Calculated properties

At the PBEsol level, silver replacing mercury ($\mathrm{Ag_{Hg}}$) in Cu$_{2}$HgBr$_{4}$ [I$\bar{4}$2m, no. 121] (1 in 5) shows a substitution energy of 0.1 eV.
According to PBEsol, the (11-20) surface of CdZnSe2 [P3m1] (8.3 Å film) has an ionization energy of 5.8 eV.
At the PET-OMat-S (machine-learned potential) level, ordered Ge$_{0.5}$SiSn$_{0.5}$C [P3m1, no. 156] shows a formation energy of 0.4 eV per atom.
At the PBEsol level, Mn$_{2}$Fe$_{5}$Co [C2/m, no. 12] shows a density of states within about 0.4 eV of the Fermi level of 1.185 states/eV per atom, a spin polarisation near the Fermi level of 34.76 %, a largest spin moment on one atom of 2.241 μB and an energy of mixing from MnFe3 and MnCo3 in the R-3m structure of -4.742 meV/atom.
According to PET-OMAD-S (machine-learned potential), neutral hydrogen in an interstitial position ($\mathrm{H_{i}}$) in Hf$_{2}$Ta$_{3}$C$_{5}$ [C2/m, no. 12] (30-atom cell, from the pure elements) has a formation energy of 1.0 eV.
At the PW91 level, a 2D form of GeBi$_{2}$Te$_{4}$ [R3m, no. 160] (2 layers) (remark: doubtful) shows a work function of 5.4 eV.
Experimentally, LiTaO3 (R3c) has a formation enthalpy of -1416 kJ/mol, or -2.935 eV/atom (rhombohedral, powder, 298 K, oxide melt solution calorimetry with thermochemical cycle). According to revPBE, ferroelectric lithium tantalate (remark: doubtful: it includes the strain energy of another functional's geometry) has a formation energy of -2.6 eV per atom.
According to RPBE, a (100)-oriented CoAuGeSi surface [Pmn2$_{1}$, no. 31] (7.1 Å film) (remark: doubtful: it includes the strain energy of another functional's geometry) has a surface energy of 1.0 J/m².
According to MACE-MPA-0 (machine-learned potential), ordered Mg$_{0.5}$Cd$_{0.5}$Se [P3m1, no. 156] has a volume of 29 Å³ per atom.
According to SCAN, ordered InP$_{0.25}$Sb$_{0.75}$ [Pmm2, no. 25] (remark: doubtful: it includes the strain energy of another functional's geometry) has a formation energy of -0.2 eV per atom.
At the LDA level, Ni$_{3}$CuAuAg$_{3}$Sn$_{4}$ [P2/m, no. 10] shows a density of states within about 0.4 eV of the Fermi level of 0.408 states/eV per atom.
At the PET-MAD-S 1.6 (machine-learned potential) level, the (0001) surface of Mn3Ir [P63/mmc] (7.9 Å film) shows a surface energy of 2.8 J/m².
According to PET-OMAD-S (machine-learned potential), cadmium diarsenide (CdAs$_{2}$) [I4$_{1}$22, no. 98] has a volume of 25 Å³ per atom.
At the SevenNet-0 (machine-learned potential) level, a neutral oxygen vacancy ($\mathrm{V_{O}}$) (next to 2 Hf) in ordered Zr$_{0.5}$Hf$_{0.5}$O$_{2}$ [P$\bar{4}$m2, no. 115] (under +1% of biaxial strain in the (001) plane, 24-atom cell, from the pure elements) shows a formation energy of 6.5 eV.
At the PW91 level, Ag substituting for Pd in HfPdAl [F-43m] (25% Ag) (remark: doubtful) shows a density of states within about 0.4 eV of the Fermi level of 0.935 states/eV per atom.
According to PBE, a sheet of HfZrSe2Te2 [P2/m] (1 layer) (remark: doubtful) has a density of states within about 0.2 eV of the Fermi level of 0.184 states/eV per atom.
At the PBE+D3(BJ) level, Cs$_{4}$AgAu$_{3}$O$_{4}$ [Fmm2, no. 42] shows a volume of 27 Å³ per atom.
According to PBEsol, CsRbTeSe4 [Cm] has a mean distance from Rb to its 10 nearest neighbours of 3.657 Å and a mean distance from Cs to its 10 nearest neighbours of 3.661 Å.
According to r2SCAN, a neutral bromine vacancy ($\mathrm{V_{Br}}$) in cesium calcium bromide (CsCaBr$_{3}$) [P6$_{3}$/mmc, no. 194] (30-atom cell) has a mean outward shift of the defect site's first shell of neighbours of -0.089 Å and a largest shift of a host atom of 0.298 Å.
At the PBE level, a (010)-oriented ordered Ge$_{0.5}$Si$_{0.5}$O$_{2}$ surface [P2$_{1}$/c, no. 14] (4.4 Å film) shows a mean distance to the nearest neighbour of 1.752 Å, a distance between the film's outermost nuclei of 4.062 Å and a shortest distance between two atoms of 1.711 Å.
At the PBEsol level, a (11$\bar{2}$0)-oriented InBP$_{2}$ surface [P3m1, no. 156] (7.2 Å film) shows a mean distance to the nearest neighbour of 2.086 Å, a distance between the film's outermost nuclei of 6.344 Å and a shortest distance between two atoms of 1.903 Å.
At the PBE+D3(BJ) level, the (100) surface of LiBeP [P4/nmm] (9.0 Å film) shows a calculated smallest direct gap of 1.592 eV.
At the MACE-MPA-0 (machine-learned potential) level, ordered Si$_{0.25}$Ge$_{0.75}$ [Cm, no. 8] shows a formation energy of 0.1 eV per atom.
According to PBEsol, a (010)-oriented monoclinic indium tantalate surface (17.4 Å film) has an ionization energy of 7.0 eV.
At the PBEsol level, a (11$\bar{2}$0)-oriented PbSiC$_{2}$ surface [R3m, no. 160] (8.5 Å film) shows a surface energy of 1.4 J/m².
According to PBE+D3, ordered In$_{0.5}$Ga$_{0.5}$As$_{0.25}$P$_{0.25}$Sb$_{0.5}$ [Cm, no. 8] (remark: doubtful: it includes the strain energy of another functional's geometry) has a formation energy of -0.1 eV per atom.
At the r2SCAN level, Ge$_{2}$BiSbTe$_{5}$ [Cm, no. 8] (remark: doubtful: the k-mesh, or the interpolation on it, may be too coarse) shows a mean distance from Bi to its 6 nearest neighbours of 3.169 Å.
In experiments on bulk GaP (zincblende, F-43m), the band gap is 2.2 eV (300 K). According to HSE06@PBE, the (110) surface of gallium phosphide (GaP) (9.6 Å film) has a calculated band gap of 1.6 eV.
At the PET-OMAD-S (machine-learned potential) level, W$_{2}$MoCrN$_{4}$ [P$\bar{3}$m1, no. 164] shows a shear modulus (Hill average) of 209.9 GPa, a Young's modulus (Hill average) of 526.3 GPa, an elastic constant C11 of 590.9 GPa, an elastic constant C12 of 218.9 GPa, an elastic constant C13 of 221.3 GPa and an elastic constant C33 of 710.2 GPa.
According to PBE+D3(BJ), a 2D form of ordered In$_{0.5}$Ga$_{0.5}$Se [R3m, no. 160] (3 layers) (remark: doubtful) has an electron affinity of 4.4 eV.
At the PBEsol level, a (0001)-oriented InCu$_{3}$O$_{2}$ surface [R$\bar{3}$m, no. 166] (13.0 Å film) shows an electron affinity of 4.1 eV.
According to PBEsol, lead replacing tin ($\mathrm{Pb_{Sn}}$) in Mn$_{3}$Sn [P6$_{3}$/mmc, no. 194] (1 in 6) has a density of states within about 0.4 eV of the Fermi level of 1.097 states/eV per atom, a spin polarisation near the Fermi level of 30.04 %, a net spin moment of the cell of 29.75 μB and a largest spin moment on one atom of 1.646 μB.